Simulation summary

Formula	Space group	System	Theory	Remark	Average volume per atom [Å3/atom]	observed
WV3C4	P-3m1	-	GFN1-xTB (tight binding)	-	9.2	-
ScAlTe2H2	Pmm2	at 16 GPa	PBE	-	14.5	-
trigonal In2GaP3	P3m1	-	GFN1-xTB (tight binding)	-	24.9	-
rhombohedral IrCo3Si4	R3	-	GFN1-xTB (tight binding)	-	12.4	-
orthorhombic CoPtNi	Imm2	-	EAM (force field)	-	12.0	-
monoclinic CuAsBr4	C2/m	at 1.5 GPa	MACE-MPA-0+D3(BJ) (machine-learned potential)	-	24.5	-
tetragonal Ti2V2GeSi	P4mm	-	PBE	-	14.9	-
monoclinic SnSi3C2Ge2	Pm	at 20 GPa	PBEsol	-	13.4	-
tetragonal Pb3ZrSn2O9	P4/mmm	-	rSCAN	doubtful: the cell isn't fully relaxed	13.7	-
rhombohedral Ti4HfCN4	R3m	-	GFN1-xTB (tight binding)	-	9.5	-
PbSnSTe	R3m	at 0.5 GPa	PBE	-	29.6	-
orthorhombic AuZn2Ga2	Ccc2	-1% biaxial strain in the (010) plane	MACE-MPA-0 (machine-learned potential)	doubtful: it relaxed to a cell whose proportions differ from the given one's by over 8%	18.1	-
1T-HfSe2	-	-	r²SCAN+rVV10	-	25.2	-
tetragonal Pb2ZrSnO6	P4/mmm	-	PBEsol	-	13.9	-
tetragonal ZrTiO4	I-4m2	+1% biaxial strain in the (001) plane	r2SCAN	-	13.0	-
Au2Pb	Fd-3m	+3.6% biaxial strain in the (110) plane	WC	-	22.0	unstrained Au2Pb (Fd-3m): volume 20.75 Å³/atom (diffraction)
orthorhombic ZrSi3O8	Fmm2	+1.5% biaxial strain in the (100) plane	PBEsol	-	20.9	-
monoclinic NaLi2Bi3S6	C2/m	+3% biaxial strain in the (010) plane	r2SCAN	-	23.4	-
tetragonal PbTiO3	P4mm	-	LDA	doubtful: it relaxed to a cell whose proportions differ from the given one's by over 8%	12.0	volume 12.63 Å³/atom (diffraction)
B2 IrAl	Pm-3m	-	r2SCAN	-	13.4	-
TaNbP2	Imm2	-	PET-OMat-S (machine-learned potential)	-	16.1	-
C40 CrSi2	-	-	PBEsol	-	11.6	volume 12.02 Å³/atom (diffraction)
cubic MgO	F-43m	-	LDA	-	11.6	MgO (Fm-3m): volume 9.33 Å³/atom (298 K, diffraction)
orthorhombic Ti2HfCN2	Imm2	-	PBEsol	-	10.3	-
rhombohedral PbGe2C	R3m	-0.8% biaxial strain in the (11-20) plane	LDA	-	19.2	-
B1 AgCl	-	-	PET-OMAD-S (machine-learned potential)	-	20.2	volume 21.33 Å³/atom (diffraction)
rhombohedral NaLiTaNbO6	R3	-	PBE	-	11.7	-
orthorhombic Ba2BiNbO6	Amm2	-	MACE-MPA-0 (machine-learned potential)	-	17.3	-
cubic SrSnO3	Pm-3m	-	MACE-MPA-0 (machine-learned potential)	-	13.9	SrSnO3 (Pnma): volume 13.13 Å³/atom (diffraction)
tetragonal AgCuIn2Se2S2	P-4	-1.6% biaxial strain in the (100) plane	PET-MAD-S 1.6 (machine-learned potential)	-	24.2	-
BaO2	Cmcm	-	PBE	-	21.6	BaO2 (I4/mmm): volume 16.33 Å³/atom (diffraction)
orthorhombic Pt2AgCu5	Cmmm	+1.5% biaxial strain in the (010) plane	EAM (force field)	-	12.8	-